## K3NaCr2O8 (P-3m1)
r2SCAN results
static permittivity: 8.6

## YMgGa (P4/nmm)
LDA results
energy of formation: -0.47 eV/atom

## NiCu2Zn (P4/mmm)
phonons alone in r2SCAN, at 300 K results
mean free path of electrons at 300 K in r2SCAN: 29.3 nm

## tetragonal PbSnF4
HSE06 results
remark: without LO-TO splitting
top optical phonon: 443 cm-1

## LiYPdSn (F-43m)
r2SCAN with spin-orbit coupling results
spin splitting at the valence edge in r2SCAN: 10 meV
spin splitting at the conduction edge in r2SCAN: 2 meV
valley splitting of the valence edge in r2SCAN: 10 meV

## YZnAsO (P4/nmm)
HSE06 results
computed band gap: 1.80 eV
experimental value: band gap 1.9 eV (optical)

## Cs2BiH (Pnma)
G₀W₀@r2SCAN (with r2SCAN's spin-orbit coupling added) results
computed least direct gap by G0W0 with spin-orbit coupling: 1.78 eV
computed excess of the least direct gap over the band gap by G0W0 with spin-orbit coupling: 0.00 eV

## V5Al (P-3m1)
time-dependent LDA results
main peak of electron energy loss by TDDFT: 20.3 eV